Simulation summary

ScInN2 (space group P3m1) (at 5 GPa) was studied in GGA-PBEsol, where its atomic volume equals 14.3 A^3/atom.

Within GGA-PBE, Nb2Se3 (space group P21/m) (-1.5% biaxial strain in the (001) plane) is found to have an atomic volume of 20.2 A^3/atom. In experiments on unstrained Nb2Se3 (P21/m), the volume is 20.02 Å³/atom (diffraction).

rhombohedral lanthanum gallate (space group R-3c) was studied in MACE-MPA-0 (machine-learned potential), where its atomic volume equals 12.1 A^3/atom. Experimentally, it has a volume of 11.91 Å³/atom (diffraction).

Ruddlesden-Popper Sr2ZrO4 (at 12 GPa) was studied in rigid-ion Morse (force field), where its atomic volume equals 14.6 A^3/atom.

Sn2ZnSeTe2 (space group P3m1) was studied in GGA-PBE, where its atomic volume equals 30.7 A^3/atom.

Heusler TaRu2Al was studied in r²SCAN, where its atomic volume equals 14.6 A^3/atom.

Within GGA-PBEsol, GaAlO3 (space group R3c) (+1.2% biaxial strain in the (0001) plane) is found to have an atomic volume of 9.3 A^3/atom.

Within GGA-PBEsol, ZnSiN2 (space group R3m) (+3% biaxial strain in the (10-10) plane) is found to have an atomic volume of 10.9 A^3/atom.

Within GGA-PBE, ordered ScIn0.5Ga0.5O3 (space group R3) (+0.5% biaxial strain in the (0001) plane) is found to have an atomic volume of 11.8 A^3/atom.

Within PET-MAD-S 1.6 (machine-learned potential), GeHfO3 (space group I4/m) (at 0.5 GPa) is found to have an atomic volume of 16.0 A^3/atom.

thallium bismuth selenide (TlBiSe2) (space group R-3m) (-1.2% biaxial strain in the (0001) plane) was studied in PET-OMAD-S (machine-learned potential), where its atomic volume equals 28.3 A^3/atom.

Within SevenNet-0+D3(BJ) (machine-learned potential), ordered Ba0.5Ca0.5HfO3 (space group I-42m) (at 4.5 GPa) is found to have an atomic volume of 13.3 A^3/atom.

Within GGA-PBEsol, ordered PbHf0.5Ti0.5O3 (space group P4/mmm) is found to have an atomic volume of 13.1 A^3/atom.

beta-silicon nitride (+2% biaxial strain in the (10-10) plane) was studied in PET-OMat-S+D3(BJ) (machine-learned potential), where its atomic volume equals 10.7 A^3/atom. Experimentally, unstrained Si3N4 (P63/m) has a volume of 10.40 Å³/atom (295 K, diffraction).

Within GGA-PBEsol, ordered PbZr0.5Ti0.5O3 (space group P4/mmm) (at 1.5 GPa) is found to have an atomic volume of 13.1 A^3/atom.

iron palladium (FePd) (space group P6_3/mmc) (+2% biaxial strain in the (0001) plane) was studied in SevenNet-l3i5 (machine-learned potential), where its atomic volume equals 14.3 A^3/atom.